First-principles data

r²SCAN gives YScZnIn [P4_2/mmc] a volume of 22.7 Å³/atom.
r²SCAN gives BaSiO3 [R-3m] a volume of 11.8 Å³/atom.
r²SCAN predicts that ZrIr6Al [P4/mmm] (+1% uniaxial strain along [001]) has a volume of 14.8 Å³/atom.
GGA-PBEsol gives W2CoAg [Pmm2] a volume of 14.3 Å³/atom.
r²SCAN gives V4N3 [R-3m] a volume of 9.5 Å³/atom.
r²SCAN gives ZnPb3S4 [R-3m] a volume of 23.8 Å³/atom.
r²SCAN predicts that MgGeTl2In2O8 [Cm] has a volume of 14.5 Å³/atom.
MACE-MPA-0 (machine-learned potential) predicts that Zr2NbSi2 [P4/mbm] (-3.6% uniaxial strain along [110]) has a volume of 17.4 Å³/atom.
HSE06+D3 predicts that SiH8 [I-4m2] (at 1 GPa) has a volume of 9.9 Å³/atom.
rVV10 predicts that Zr4FeNiSb2 [Pm] has a volume of 20.4 Å³/atom.
r²SCAN gives TaNbPd4 [Cmmm] (-2% biaxial strain in the (001) plane) a volume of 15.4 Å³/atom.
GGA-PBEsol predicts that HfZrNi2Au2Al2 [P3m1] has a volume of 16.1 Å³/atom.
GGA-PBEsol predicts that PtPd [Pmmn] has a volume of 14.7 Å³/atom.
r²SCAN gives MgTaPtAu [P4/nmm] a volume of 16.7 Å³/atom.
DFT-LDA predicts that FePdSe4 [C2/m] (spins parallel) has a volume of 18.2 Å³/atom.
rigid-ion Morse (force field) gives BaSr2Ti3O9 [P4/mmm] a volume of 12.3 Å³/atom.
PET-MAD-S 1.6 (machine-learned potential) predicts that Tl2GeSe3 [P-1] (+0.75% biaxial strain in the (001) plane) has a volume of 30.7 Å³/atom.
DFT-LDA gives BaSrMgH6 [P3m1] a volume of 12.3 Å³/atom.
GGA-PBEsol predicts that PbSiGe2 [Amm2] (+0.8% uniaxial strain along [100]) has a volume of 26.1 Å³/atom.
PET-OMat-S (machine-learned potential) gives Fe10CoPd [C2/m] (-2% uniaxial strain along [010]) a volume of 11.9 Å³/atom.
r2SCAN+SOC predicts that Lu4AuCu2Ga [R-3m] has a volume of 20.1 Å³/atom.
HISS+SOC gives TiPtGe [P2_1/m] a volume of 15.3 Å³/atom.
GGA-PBEsol gives Ba4CaO5 [I4/m] a volume of 19.2 Å³/atom.
GGA-PBEsol predicts that R-phase bismuth iron oxide (+2% biaxial strain in the (11-20) plane) has a volume of 12.4 Å³/atom. Measurements on unstrained BiFeO3 (R3c) find a volume of 12.46 Å³/atom (298 K, diffraction).